{"compound": "Ag3NbSe4", "space_group": "#215", "system": "temperature: 300", "method": "r²SCAN+rVV10", "lattice thermal conductivity along c at 300 K by the Boltzmann equation in r2SCAN [W/(m K)]": 1.61}
{"compound": "Ga2Te5", "space_group": "#87", "system": "temperature: 300", "method": "r²SCAN+rVV10", "lattice thermal conductivity along c at 300 K by the Boltzmann equation in r2SCAN [W/(m K)]": 4.22}
{"compound": "CeTh7O16", "space_group": "Fm-3m", "system": "temperature: 300", "method": "r2SCAN", "lattice thermal conductivity along c at 300 K by the Boltzmann equation in r2SCAN [W/(m K)]": 10.40}
{"compound": "YSc2Au3Sb4", "space_group": "#122", "system": "temperature: 300", "method": "r²SCAN+rVV10", "lattice thermal conductivity along c at 300 K by the Boltzmann equation in r2SCAN [W/(m K)]": 1.01}
{"compound": "ordered Ga0.2Al0.8P", "space_group": "#36", "system": "temperature: 300, grain: 20", "method": "r²SCAN+rVV10", "lattice thermal conductivity along c at 300 K by the Boltzmann equation in r2SCAN [W/(m K)]": 45.08}
{"compound": "Be2AlF7", "space_group": "#5", "system": "temperature: 300, grain: 20", "method": "r2SCAN", "lattice thermal conductivity along c at 300 K by the Boltzmann equation in r2SCAN [W/(m K)]": 10.60}
{"compound": "ZnIn2SnN4", "space_group": "#31", "system": "temperature: 300, grain: 20", "method": "r²SCAN+rVV10", "lattice thermal conductivity along c at 300 K by the Boltzmann equation in r2SCAN [W/(m K)]": 50.20}
{"compound": "Ca2Y3In3Te8", "space_group": "R-3m", "system": "temperature: 300", "method": "r2SCAN", "lattice thermal conductivity along c at 300 K by the Boltzmann equation in r2SCAN [W/(m K)]": 1.40}
{"compound": "MgSb2", "space_group": "#98", "system": "temperature: 300", "method": "r²SCAN+rVV10", "lattice thermal conductivity along c at 300 K by the Boltzmann equation in r2SCAN [W/(m K)]": 4.24}
{"compound": "KInSb4", "space_group": "#62", "system": "temperature: 300", "method": "r2SCAN", "lattice thermal conductivity along c at 300 K by the Boltzmann equation in r2SCAN [W/(m K)]": 0.52}
{"compound": "BeSiF6", "space_group": "#148", "system": "temperature: 300", "method": "r2SCAN", "lattice thermal conductivity along c at 300 K by the Boltzmann equation in r2SCAN [W/(m K)]": 5.81}
{"compound": "RaNd2BeO5", "space_group": "#140", "system": "temperature: 300", "method": "r2SCAN", "lattice thermal conductivity along c at 300 K by the Boltzmann equation in r2SCAN [W/(m K)]": 5.51}
{"compound": "sulvanite-type Cu3TaTe4", "system": "temperature: 300", "method": "r2SCAN", "lattice thermal conductivity along c at 300 K by the Boltzmann equation in r2SCAN [W/(m K)]": 4.42}
{"compound": "PtHfO4", "space_group": "#62", "system": "temperature: 300", "method": "r2SCAN", "lattice thermal conductivity along c at 300 K by the Boltzmann equation in r2SCAN [W/(m K)]": 2.46}
{"compound": "MgZn2As2", "space_group": "#73", "method": "r2SCAN", "lattice thermal conductivity along c at 300 K by the Boltzmann equation in r2SCAN [W/(m K)]": 1.50}
{"compound": "ordered Sn0.25Ge0.25Si0.5", "space_group": "#122", "system": "temperature: 300", "method": "r2SCAN", "lattice thermal conductivity along c at 300 K by the Boltzmann equation in r2SCAN [W/(m K)]": 50.64, "rise in the lattice thermal conductivity in r2SCAN at 300 K with one isotope of each element [%]": 28.7}
{"compound": "orthorhombic BaGe2", "system": "temperature: 300", "method": "r²SCAN+rVV10", "lattice thermal conductivity along c at 300 K by the Boltzmann equation in r2SCAN [W/(m K)]": 1.16}
{"compound": "InNbO4", "space_group": "P2/c", "system": "temperature: 300", "method": "r2SCAN", "lattice thermal conductivity along c at 300 K by the Boltzmann equation in r2SCAN [W/(m K)]": 12.22}
{"compound": "LaB3O6", "space_group": "C2/c", "system": "temperature: 300", "method": "r2SCAN", "lattice thermal conductivity along c at 300 K by the Boltzmann equation in r2SCAN [W/(m K)]": 3.49}
{"compound": "KMgAlP2", "space_group": "#156", "system": "temperature: 300", "method": "r2SCAN", "lattice thermal conductivity along c at 300 K by the Boltzmann equation in r2SCAN [W/(m K)]": 2.52}
{"compound": "alpha-AlF3", "space_group": "R-3c", "system": "temperature: 300", "method": "r2SCAN", "lattice thermal conductivity along c at 300 K by the Boltzmann equation in r2SCAN [W/(m K)]": 25.55, "experiment": "AlF3 (phase not stated): thermal conductivity 0.31 W/(m K) (cross-plane, 0.194-0.544 um film on sapphire)"}
{"compound": "ZnPd3O7", "space_group": "#148", "system": "temperature: 300", "method": "r2SCAN", "lattice thermal conductivity along c at 300 K by the Boltzmann equation in r2SCAN [W/(m K)]": 8.08}
{"compound": "Hg2GeTe4", "space_group": "#82", "system": "temperature: 300", "method": "r²SCAN+rVV10", "lattice thermal conductivity along c at 300 K by the Boltzmann equation in r2SCAN [W/(m K)]": 0.79, "experiment": "thermal conductivity 1 W/(m K) (polycrystal, 323 K, less the electrons' part)"}
{"compound": "LiBO2", "space_group": "I-42d", "system": "temperature: 300", "method": "r2SCAN", "lattice thermal conductivity along c at 300 K by the Boltzmann equation in r2SCAN [W/(m K)]": 37.77}
{"compound": "ZnAl2GeAs4", "space_group": "#121", "system": "temperature: 300", "method": "r2SCAN", "lattice thermal conductivity along c at 300 K by the Boltzmann equation in r2SCAN [W/(m K)]": 28.85}
{"compound": "ZnIn2SnP4", "space_group": "Pmn21", "system": "temperature: 300", "method": "r²SCAN+rVV10", "lattice thermal conductivity along c at 300 K by the Boltzmann equation in r2SCAN [W/(m K)]": 34.64}
{"compound": "Se2S", "space_group": "C2", "system": "temperature: 300", "method": "r²SCAN+rVV10", "lattice thermal conductivity along c at 300 K by the Boltzmann equation in r2SCAN [W/(m K)]": 3.88}
{"compound": "Li2Ga3N3H2", "space_group": "#160", "system": "temperature: 300", "method": "r2SCAN", "lattice thermal conductivity along c at 300 K by the Boltzmann equation in r2SCAN [W/(m K)]": 1.80}
{"compound": "Ba2Hf2Ge3O12", "space_group": "#19", "system": "temperature: 300", "method": "r2SCAN", "lattice thermal conductivity along c at 300 K by the Boltzmann equation in r2SCAN [W/(m K)]": 0.97}
{"compound": "TaBO4", "space_group": "#141", "system": "temperature: 300", "method": "r2SCAN", "lattice thermal conductivity along c at 300 K by the Boltzmann equation in r2SCAN [W/(m K)]": 52.10}
{"compound": "ordered Ga0.5Al0.5F3", "space_group": "#148", "system": "temperature: 300", "method": "r2SCAN", "lattice thermal conductivity along c at 300 K by the Boltzmann equation in r2SCAN [W/(m K)]": 15.60}
{"compound": "MgAl2SnSb4", "space_group": "#82", "system": "temperature: 300", "method": "r²SCAN+rVV10", "lattice thermal conductivity along c at 300 K by the Boltzmann equation in r2SCAN [W/(m K)]": 13.01}